DFT results

| Formula | Symmetry | Case | Theory | Remark | Result | experimental value |
|---|---|---|---|---|---|---|
| KTlAu4Nb2S8 | Pm | - | r2SCAN | - | calculated minimum direct band gap 1.545 eV | - |
| C4GePb5 | I-4m2, No. 119 | +1% biaxial strain in the (001) plane, other dimensions held | PBEsol | - | density of states N(E) averaged over approximately EF ± 0.2 eV 0.143 states/eV per atom; elastic strain energy 2.103 meV/atom; direction-averaged in-plane stress σip (positive for tension) 1.598 GPa | - |
| Bi3InS6 | R3m, No. 160 | - | r2SCAN+D4 | - | calculated minimum direct band gap 1.205 eV | - |
| ordered Hg0.2Zn0.8Te | I-4m2, No. 119 | at 8 GPa | Stillinger-Weber (force field) | - | lowest Γ-point phonon frequency excluding acoustic modes (imaginary reported as negative) 45.44 cm-1 | - |
| Mg5Se8Sn3 | R-3m, No. 166 | - | PET-OMat-S (machine-learned potential) | - | bulk modulus K 53 GPa | - |
| HSSeY | Pm, No. 6 | - | LDA | - | calculated band gap 1.5 eV | - |
| Hf2Rh2AsP | P-4m2 | - | PBEsol | - | elastic stiffness c13 144.6 GPa; elastic stiffness c33 231.2 GPa; elastic stiffness c44 74.56 GPa; ν_VRH 0.345; aggregate compressional wave velocity VP 4.910 km s⁻¹; polycrystalline transverse sound velocity 2.390 km s⁻¹ | - |
| ordered In0.5Ga0.5BN2 | R3m, No. 160 | - | r2SCAN+rVV10+SOC | - | average volume per atom 9 Å^3/atom | - |
| Mo | Im-3m | - | spline MEAM (force field) | - | average volume per atom 16 Å^3/atom | volume = 15.58 Å³/atom (diffraction) |
| Cu3Ni4 | R3, No. 146 | - | rMS-RPBEl | doubtful: it includes the strain energy of another functional's geometry | formation energy per atom 0.0 eV/atom | - |
| B19 PtTi | Pmma, No. 51 | - | optB86b-vdW | - | average volume per atom 15 Å^3/atom | PtTi (Pm-3m): volume = 16.26 Å³/atom (diffraction) |
| dititanium nitride | P-3m1, No. 164 | +1.2% shear strain between [11-20] and [1-100] | MACE-MPA-0 (machine-learned potential) | without LO-TO splitting | highest Γ-point phonon frequency 499 cm-1 | - |
| ordered Ba0.25Sr0.5Ca0.25Se | P2/m, No. 10 | -2% uniaxial strain along [100] | AM05 | - | elastic strain energy 2.312 meV/atom; uniaxial stress (tension positive) -1.157 GPa | - |
| ordered Mg0.5Hg0.5S | Pmn21, No. 31 | - | r2SCAN | without LO-TO splitting | highest Γ-point phonon frequency 361 cm-1 | - |
| ordered In0.25Ga0.75P0.75Sb0.25 | P3m1, No. 156 | +1.6% biaxial strain in the (11-20) plane, other dimensions held | optPBE-vdW | - | elastic strain energy 5.112 meV/atom; direction-averaged in-plane stress σip (positive for tension) 2.118 GPa | - |
| ordered BeZnTe0.5Se1.5 | Pm, No. 6 | +2% biaxial strain in the (100) plane, other dimensions held | r2SCAN | - | average distance from each atom to its closest neighbor 2.366 angstrom; shortest Se–X distance (X in the first shell) 2.274 angstrom; longest Se–neighbour distance in the first coordination sphere 2.526 angstrom | - |